crystal	space group	case	method	remark	result	measured
IrNaF6	R-3m	-	r²SCAN	-	lowest optical phonon at the zone centre (negative if imaginary) -161.3 cm⁻¹	-
FeNbAs	F-43m	-	PBEsol	-	lowest optical phonon at the zone centre (negative if imaginary) 233.9 cm⁻¹; mean electronic relative permittivity 22.87; mean lattice thermal conductivity at 300 K 38.54 W/(m K); mean lattice thermal conductivity at 300 K with a single isotope of each element 38.71 W/(m K); long-wavelength refractive index (mean over directions) 4.783; birefringence (extraordinary less ordinary index) 0.000	-
AuSrSb	P-6m2	[11-20] axis strained uniaxially by -0.8%	MACE-MPA-0 (machine-learned potential)	without LO-TO splitting	highest zone-center phonon 147 cm-1	-
Ag3Ni2	R-3m	-	r²SCAN	-	lowest optical phonon at the zone centre (negative if imaginary) 50.50 cm⁻¹	-
In4ZnPd	P4/mmm	-	PET-OMat-S (machine-learned potential)	-	lowest optical phonon at the zone centre (negative if imaginary) 64.45 cm⁻¹	-
AgCu2Ir3Sc6	Immm	-	r²SCAN+SOC	-	density of states within about 0.4 eV of the Fermi level 0.541 states/eV per atom	-
Al2CaGe2	P-3m1	-	PBEsol+SOC	-	density of states within about 0.2 eV of the Fermi level 0.121 states/eV per atom	-
BaHfSe3	P-1	-	r²SCAN	-	hole mass (harmonic mean over directions) 0.418 m_e	-
FrRb2TaO4	I-42m	-2% biaxial strain in the (001) plane	DD-PBE0	-	computed band gap 6.60 eV	-
Ta2RhPd	P4/mmm	-	LDA	-	formation energy -0.42 eV/atom	-
In2AgCuS2Se2	P1	-	HSE06	-	volume 24.7 Å³/atom	-
Ta2NbB4	Immm	on the lattice of Ta2VB4	HSE06	-	computed band gap 0.00 eV	-
Al2GaAs3	I-4m2	under biaxial strain of +2.4% in the (110) plane, other dimensions fixed	PBEsol	-	energy relative to the unstrained cell 12.24 meV/atom; mean in-plane stress, positive in tension 3.475 GPa	-
Zn2PtZr	Cmcm	-	rSCAN	-	density of states within about 0.2 eV of the Fermi level 0.312 states/eV per atom	-
caesium lead triiodide	R-3c	-	SCAN+rVV10	-	volume 48.0 Å³/atom	CsPbI3 (Pnma): volume = 44.51 Å³/atom (295 K, diffraction)
ordered CsAgSe0.5Te0.5	P-6m2	constrained to the Rb2Ag2SeTe lattice	r²SCAN	-	computed smallest direct gap 0.644 eV	-
AuCuVNb2	I4mm	-	PET-OMAD-S (machine-learned potential)	-	volume 15.3 Å³/atom	-
stannite HgCu2GeTe4	I-42m	-	PET-OMAD-S (machine-learned potential)	-	formation energy -0.07 eV/atom	-
ordered AgZnAl0.5Ga0.5Te3	P1	-	LDA	doubtful: it includes the strain energy of another functional's geometry	formation energy -0.26 eV/atom	-
ZnPd5As	P4/mmm	-	LDA	-	volume 14.7 Å³/atom	-
Mo4Ta	I4/m	-	AM05	-	volume 15.7 Å³/atom	-
ordered In0.8Al0.2As0.2P0.8	R3m	-	PBEsol	-	volume 24.9 Å³/atom	-
Al2Ir3Fe	P-3m1	-	PBEsol	-	density of states within about 0.4 eV of the Fermi level 0.676 states/eV per atom; spin polarisation near the Fermi level -64.04 %; highest zone-centre vibration of the computed cell 397.0 cm⁻¹; largest spin moment on one atom 3.101 μB	-
HfTe	I41md	+6.75% shear strain between [110] and [001]	MACE-MPA-0 (machine-learned potential)	-	energy relative to the unstrained cell 22.61 meV/atom; shear stress 4.563 GPa	-